Computed values

* Mn$_4$Pt$_4$Ni (space group I4/mmm, No. 139): SevenNet-0 (machine-learned potential) (remark: not the ground state; without LO-TO splitting) highest optical phonon frequency at Γ 221 cm-1
* CuAuNiSn$_2$ (space group P3m1, No. 156): GGA-PBEsol (remark: without LO-TO splitting) highest optical phonon frequency at Γ 216 cm-1
* InSb5Te9 (space group P3m1): BEEF-vdW (remark: without LO-TO splitting) highest optical phonon frequency at Γ 162 cm-1
* Mg3PbSe2Te2 (space group Fmm2): PET-OMat-S (machine-learned potential) (remark: without LO-TO splitting) highest optical phonon frequency at Γ 266 cm-1
* MgTi$_3$Ru$_4$ (space group R$\bar{3}$m, No. 166): SevenNet-0 (machine-learned potential) (remark: without LO-TO splitting) highest optical phonon frequency at Γ 292 cm-1
* layered LiCrO2 (space group R-3m), +1.6% uniaxial strain along [0001], other dimensions held: MACE-MPA-0 (machine-learned potential) (remark: not the ground state; without LO-TO splitting) highest optical phonon frequency at Γ 505 cm-1 [measured: unstrained LiCrO2 (R-3m): highest zone-centre phonon 589 cm⁻¹ (powder, Raman scattering at ambient conditions)]
* Cu4ZnGe (space group P-1): PET-OMat-S (machine-learned potential) (remark: without LO-TO splitting) highest optical phonon frequency at Γ 226 cm-1
* Hf6NO (space group R-3): SevenNet-0 (machine-learned potential) (remark: without LO-TO splitting) highest optical phonon frequency at Γ 448 cm-1
* TiCo$_2$PtAl$_2$ (space group Amm2, No. 38): EAM (force field) (remark: doubtful: it relaxed to a cell whose proportions differ from the given one's by over 8%; without LO-TO splitting) highest optical phonon frequency at Γ 291 cm-1
* Zn2SiS4 (space group I-42d): SevenNet-0 (machine-learned potential) (remark: without LO-TO splitting) highest optical phonon frequency at Γ 495 cm-1
* Pb$_4$O$_2$TeSe (space group Amm2, No. 38): MACE-MPA-0 (machine-learned potential) (remark: without LO-TO splitting) highest optical phonon frequency at Γ 342 cm-1
* YAgCuPb (space group F$\bar{4}$3m, No. 216): GGA-PBEsol (remark: without LO-TO splitting) highest optical phonon frequency at Γ 154 cm-1
* Au$_4$AgGa (space group Cmmm, No. 65): GGA-PBEsol (remark: without LO-TO splitting) highest optical phonon frequency at Γ 162 cm-1
* ordered Sn$_{2.5}$Si$_{0.5}$N$_4$ (space group R$\bar{3}$m, No. 166): PET-OMat-S (machine-learned potential) (remark: without LO-TO splitting) highest optical phonon frequency at Γ 728 cm-1
* PtMo$_2$Si$_2$ (space group C2/m, No. 12): PET-OMat-S (machine-learned potential) (remark: without LO-TO splitting) highest optical phonon frequency at Γ 477 cm-1
* Sn$_3$HgZn$_3$S$_7$ (space group R3m, No. 160): PET-OMat-S (machine-learned potential) (remark: without LO-TO splitting) highest optical phonon frequency at Γ 298 cm-1